InP was studied in GGA-PBE, where its shear modulus (VRH average) equals 31.31 GPa, its VRH Young's modulus equals 79.89 GPa, its stiffness matrix element C11 equals 86.73 GPa, its stiffness matrix element C12 equals 45.65 GPa and its stiffness matrix element C44 equals 41.54 GPa. Experimentally, it has a shear modulus of 34 GPa, a Young's modulus of 93.8 GPa (zincblende, isotropic polycrystal average), a C11 of 102.2 GPa (zinc-blende, single crystal, 298 K, average of three measurements, ultrasound velocity), a C12 of 56.1 GPa and a C44 of 44.2 GPa (zinc-blende, single crystal, 298 K, average of three measurements, ultrasound velocity). Within PW91, ZrGeH3 (space group Cmcm) is found to have a DOS within ~0.2 eV of EF of 0.147 states/eV per atom.